DFT results

PW91 run on hcp Ti finished: density of states within about 0.2 eV of the Fermi level = 1.105 states/eV per atom, mean Fermi velocity = 2.683 10⁵ m/s, Drude plasma energy (mean over directions) = 3.844 eV, Drude plasma energy (in the basal plane) = 3.807 eV, Drude plasma energy (along c) = 3.917 eV, resistivity times mean free path, ρλ (mean over directions) = 11.65 10⁻¹⁶ Ω m² [experiment: plasma energy 2.52 eV (Drude fit by eye to infrared optical constants)]